DFT results

Zr3Mn2Co6GeSb4 (R3m) by r²SCAN (remark: the magnetic order is undecided) -> site magnetic moment (max.) 3.64 μ_B, μ_0M_s 0.37 T, absolute DOS spin polarization at E_F 32 %, min(E_non-FM) − E_FM 0.0 meV per magnetic atom
Li2NiO2 (P-3m1) by r²SCAN -> site magnetic moment (max.) 1.63 μ_B, μ_0M_s 0.00 T, min(E_non-FM) − E_FM -1 meV per magnetic atom
CaMnF4 (I41/a) by r²SCAN -> site magnetic moment (max.) 4.18 μ_B, μ_0M_s 0.00 T, min(E_non-FM) − E_FM -3 meV per magnetic atom
Sc2RuN (I4mm) by r²SCAN (remark: the magnetic order is undecided) -> site magnetic moment (max.) 0.17 μ_B, μ_0M_s 0.04 T, absolute DOS spin polarization at E_F 32 %, min(E_non-FM) − E_FM 0.0 meV per magnetic atom
orthorhombic perovskite CaCoO3 by r²SCAN -> site magnetic moment (max.) 2.06 μ_B, μ_0M_s 0.00 T, absolute DOS spin polarization at E_F 0.00 %, min(E_non-FM) − E_FM -16 meV per magnetic atom
BiNiO3 (P21/m) by r2SCAN+U -> site magnetic moment (max.) 1.65 μ_B, μ_0M_s 0.00 T, min(E_non-FM) − E_FM -73 meV per magnetic atom [experimental value: BiNiO3 (P-1): ordered moment 1.76 μB (for Ni, 5 K, neutron powder diffraction)]
V5O6 (P-1) by r2SCAN+U -> site magnetic moment (max.) 1.99 μ_B, μ_0M_s 0.00 T, min(E_non-FM) − E_FM -200 meV per magnetic atom
LiNbO3-type FeScO3 (R3c) by r2SCAN+U -> site magnetic moment (max.) 3.91 μ_B, μ_0M_s 0.00 T, min(E_non-FM) − E_FM -165 meV per magnetic atom [experimental value: ordered moment 3.71 μB (for Fe, 5 K, neutron powder diffraction)]
NaVO2 (R-3m) by r²SCAN -> site magnetic moment (max.) 1.46 μ_B, μ_0M_s 0.00 T, min(E_non-FM) − E_FM -50 meV per magnetic atom [experimental value: NaVO2 (C2/m): ordered moment 0.98 μB (powder, for V)]
ZnNi4O5 (R-3m) by r2SCAN+U -> site magnetic moment (max.) 1.66 μ_B, μ_0M_s 0.00 T, min(E_non-FM) − E_FM -81 meV per magnetic atom
CaNiCo2O6 (Pnma) by r²SCAN -> site magnetic moment (max.) 0.86 μ_B, μ_0M_s 0.00 T, min(E_non-FM) − E_FM -7 meV per magnetic atom
BaSrBiZnO6 (F-43m) by r²SCAN (remark: the magnetic order is undecided) -> site magnetic moment (max.) 0.10 μ_B, μ_0M_s 0.05 T, absolute DOS spin polarization at E_F 43 %
AgCuF5 (C2/c) by r²SCAN -> site magnetic moment (max.) 1.07 μ_B, μ_0M_s 0.00 T
CrNiSb2 (P-3m1) by r²SCAN -> site magnetic moment (max.) 3.46 μ_B, μ_0M_s 0.00 T, absolute DOS spin polarization at E_F 0.00 %, min(E_non-FM) − E_FM -22 meV per magnetic atom
Na2CrO2 (P-3m1) by r²SCAN -> site magnetic moment (max.) 2.44 μ_B, μ_0M_s 0.00 T, absolute DOS spin polarization at E_F 0.00 %, min(E_non-FM) − E_FM -13 meV per magnetic atom
Ni3SeS2 (Imm2) by r²SCAN -> site magnetic moment (max.) 0.56 μ_B, μ_0M_s 0.09 T, absolute DOS spin polarization at E_F 12 %
CePd6O8 (Cmmm) by r²SCAN (remark: the magnetic order is undecided) -> site magnetic moment (max.) 0.26 μ_B, μ_0M_s 0.01 T, min(E_non-FM) − E_FM 0.0 meV per magnetic atom
Nb2O3F3 (I213) by r2SCAN+rVV10 -> site magnetic moment (max.) 0.25 μ_B, μ_0M_s 0.09 T, absolute DOS spin polarization at E_F 90 %, min(E_non-FM) − E_FM 15 meV per magnetic atom
LiBa3Ru2O9 (Cmcm) by r²SCAN (remark: the magnetic order is undecided) -> site magnetic moment (max.) 1.13 μ_B, μ_0M_s 0.00 T
Zr2TiCu3 (P63/mmc) by r²SCAN -> site magnetic moment (max.) 0.37 μ_B, μ_0M_s 0.00 T, absolute DOS spin polarization at E_F 0.00 %, min(E_non-FM) − E_FM -7 meV per magnetic atom
Ag2MnO3 (C2/m) by r²SCAN -> site magnetic moment (max.) 2.55 μ_B, μ_0M_s 0.00 T, min(E_non-FM) − E_FM -23 meV per magnetic atom
BaPb3Fe2Nb2O12 (P42nm) by r²SCAN -> site magnetic moment (max.) 3.72 μ_B, μ_0M_s 0.00 T, min(E_non-FM) − E_FM -17 meV per magnetic atom
tetragonal Fe3B (I-4) by r²SCAN -> site magnetic moment (max.) 2.65 μ_B, μ_0M_s 2.16 T, absolute DOS spin polarization at E_F 33 %, min(E_non-FM) − E_FM 126 meV per magnetic atom [experimental value: saturation magnetisation 1.61 T (tetragonal, 298 K)]
Ni3MnO6 (R3) by r2SCAN+U -> site magnetic moment (max.) 2.54 μ_B, μ_0M_s 0.13 T, min(E_non-FM) − E_FM -28 meV per magnetic atom
Sc4HO3 (Pm-3m) by r²SCAN -> site magnetic moment (max.) 0.15 μ_B, μ_0M_s 0.15 T, absolute DOS spin polarization at E_F 28 %, min(E_non-FM) − E_FM 10 meV per magnetic atom
Co2V2O7 (P21/c) by r2SCAN+U -> site magnetic moment (max.) 2.59 μ_B, μ_0M_s 0.00 T, min(E_non-FM) − E_FM -3 meV per magnetic atom
PbCoGeO4 (P21) by r2SCAN+U (remark: the magnetic order is undecided) -> site magnetic moment (max.) 2.52 μ_B, μ_0M_s 0.00 T, min(E_non-FM) − E_FM -2 meV per magnetic atom
RaNiO(O2) (Cmc21) by r2SCAN+U -> site magnetic moment (max.) 1.53 μ_B, μ_0M_s 0.00 T, min(E_non-FM) − E_FM -355 meV per magnetic atom
pseudolyonsite (Cu3V2O8) by r2SCAN+U -> site magnetic moment (max.) 0.71 μ_B, μ_0M_s 0.00 T, min(E_non-FM) − E_FM -8 meV per magnetic atom
Cu2ZrO4 (I41/a) by r2SCAN+U -> site magnetic moment (max.) 0.64 μ_B, μ_0M_s 0.00 T, min(E_non-FM) − E_FM -2 meV per magnetic atom
Mn3FeNi6 (Cm) by r²SCAN (remark: the magnetic order is undecided) -> site magnetic moment (max.) 3.55 μ_B, μ_0M_s 0.00 T, absolute DOS spin polarization at E_F 0.00 %
ScCm7Mo6O30 (R-3) by r2SCAN+U -> site magnetic moment (max.) 6.55 μ_B, μ_0M_s 0.00 T, min(E_non-FM) − E_FM -4 meV per magnetic atom